{"formula": "ZrTiO4", "sg": "Cmmm", "case": "+1% biaxial strain in the (001) plane", "xc": "DFT-PBE", "orientationally averaged effective hole mass (harmonic average) [mₑ]": 2.366, "strain energy [meV/atom]": 2.306, "mean in-plane normal stress in the tension-positive convention [GPa]": 3.172}
{"formula": "orthorhombic CaSnO2Se", "sg": "Amm2, orthorhombic", "case": "pressurized to 10 GPa", "xc": "GW (G0W0 from PBE)", "computed electronic band gap [eV]": 1.01}
{"formula": "orthorhombic Co2InNi", "sg": "Cmmm, orthorhombic", "case": "at the lattice parameters of Co2PdNi", "xc": "DFT-PBEsol", "net magnetization [Bohr magnetons per atom]": 0.69}
{"formula": "CuAu-ordered CuInSe2", "case": "pressurized to 1 GPa", "xc": "HSEsol", "computed electronic band gap [eV]": 0.63, "experiment": "CuInSe2 (I-42d) at ambient pressure: band gap 1.03 eV"}
{"formula": "orthorhombic SrCaTi2O6", "sg": "Cmcm, orthorhombic", "case": "(010) biaxial strain, ε = -0.75%", "xc": "DFT-PBEsol", "cell volume per atom [Å³/atom]": 11.4}
{"formula": "γ-P3N5", "sg": "Imm2, orthorhombic", "xc": "HSE06@PBE", "computed direct gap Eg,dir [eV]": 4.777}
{"formula": "tetragonal Cs2Ag2TiS4", "sg": "P42/mcm, tetragonal", "xc": "DFT-PBEsol", "εs": 8.6}
{"formula": "InGaBi2", "sg": "P4/mmm", "case": "+1.5% biaxial strain in the (001) plane", "xc": "DFT (LDA)", "cell volume per atom [Å³/atom]": 26.5}
{"formula": "orthorhombic Cd4ZnSe5", "sg": "Imm2, orthorhombic", "xc": "DFT-PBE", "orientationally averaged effective hole mass (harmonic average) [mₑ]": 0.159, "G_Hill [GPa]": 16.81, "Hill-averaged Young's modulus [GPa]": 45.02}
{"formula": "trigonal Ti3Nb3C4", "sg": "P-3m1, trigonal", "case": "pressurized to 5 GPa", "xc": "PET-OMat-S (machine-learned potential)", "cell volume per atom [Å³/atom]": 12.7}
{"formula": "tetragonal BaSrZr2O6", "sg": "I-42m, tetragonal", "xc": "DFT-PBE", "remark": "doubtful: it includes the strain energy of another functional's geometry", "ΔEf [eV atom⁻¹]": -3.28}
{"formula": "rhombohedral CuTiO2", "sg": "R-3m, rhombohedral", "case": "(0001) biaxial strain, ε = +1.5%", "xc": "DFT-PBEsol", "a [Å]": 2.957, "c-axis lattice parameter [Å]": 17.73, "ρ_calc [g/cm3]": 5.320, "average nearest-neighbor distance ⟨dNN⟩ [Å]": 1.899, "shortest O nearest-neighbour distance [Å]": 1.855, "maximum distance from O to its first-shell neighbors [Å]": 2.031}
{"formula": "polydymite (Ni3S4)", "case": "[111] axis strained uniaxially by -1.5%", "xc": "DFT-r2SCAN", "a [Å]": 9.375, "ρ_calc [g/cm3]": 4.907, "average nearest-neighbor distance ⟨dNN⟩ [Å]": 2.192, "shortest S nearest-neighbour distance [Å]": 2.153, "maximum distance from S to its first-shell neighbors [Å]": 2.273, "average lateral strain [%]": 0.475, "experiment": "unstrained Ni3S4 (Fd-3m): a = 9.48 Å; unstrained Ni3S4 (cubic, Fd-3m): density 4.77 g/cm³ (298 K)"}
{"formula": "tetragonal Rb2KCrF7", "sg": "P4/mbm, tetragonal", "xc": "DFT-r2SCAN", "net magnetization [Bohr magnetons per atom]": 0.18}
{"formula": "orthorhombic TaRuSi", "sg": "Ima2, orthorhombic", "case": "biaxially strained by +2% in the (001) plane, cell otherwise fixed", "xc": "SevenNet-0 (machine-learned potential)", "strain energy [meV/atom]": 17.14, "mean in-plane normal stress in the tension-positive convention [GPa]": 8.285}
{"formula": "O3-type NaCrO2", "case": "[1-100] axis strained uniaxially by -3%", "xc": "PBE+U", "remark": "not the ground state", "maximum atom-resolved spin moment [Bohr magnetons]": 2.676}
{"formula": "MnTe", "sg": "Fm-3m", "case": "spins ferromagnetic", "xc": "DFT-PBEsol", "cell volume per atom [Å³/atom]": 21.8, "experiment": "MnTe (P63/mmc): volume 26.62 Å³/atom (diffraction)"}
{"formula": "In2PAs", "sg": "P-4m2", "xc": "MACE-MPA-0 (machine-learned potential)", "remark": "without LO-TO splitting", "top zone-centre optical mode [cm⁻¹]": 288}
{"formula": "L12 PtFe3", "xc": "CHGNet 0.3.0 (machine-learned potential)", "cell volume per atom [Å³/atom]": 13.0, "experiment": "volume 14.49 Å³/atom (diffraction)"}
{"formula": "tetragonal Ge2Sn2SeTe3", "sg": "P4/mmm, tetragonal", "xc": "PET-OMat-S (machine-learned potential)", "cell volume per atom [Å³/atom]": 28.9}
{"formula": "trigonal Se", "sg": "P3221", "xc": "DFT-PBE", "ρ_calc [g/cm3]": 4.531, "average nearest-neighbor distance ⟨dNN⟩ [Å]": 2.407, "c-axis lattice parameter [Å]": 5.056, "average Se-site bond length (2 nearest neighbors) [Å]": 2.407, "experiment": "density 4.79 g/cm³ (metallic, 298 K), a = 4.364, c = 4.959 Å (gray, hexagonal)"}
{"formula": "GdNi4As12", "sg": "Im-3", "xc": "PBE+U", "maximum atom-resolved spin moment [Bohr magnetons]": 6.960}
{"formula": "SnSiO4", "sg": "C2221", "xc": "revPBE+D3(BJ)", "effective mass of electrons [mₑ]": 0.61}
{"formula": "cubic NbFeSb", "sg": "F-43m, cubic", "case": "[001] axis strained uniaxially by +1.5%", "xc": "GW (G0W0 from PBEsol)", "computed electronic band gap [eV]": 0.33, "experiment": "unstrained NbFeSb (F-43m): band gap 0.41 eV (room-temperature FTIR reflectance)"}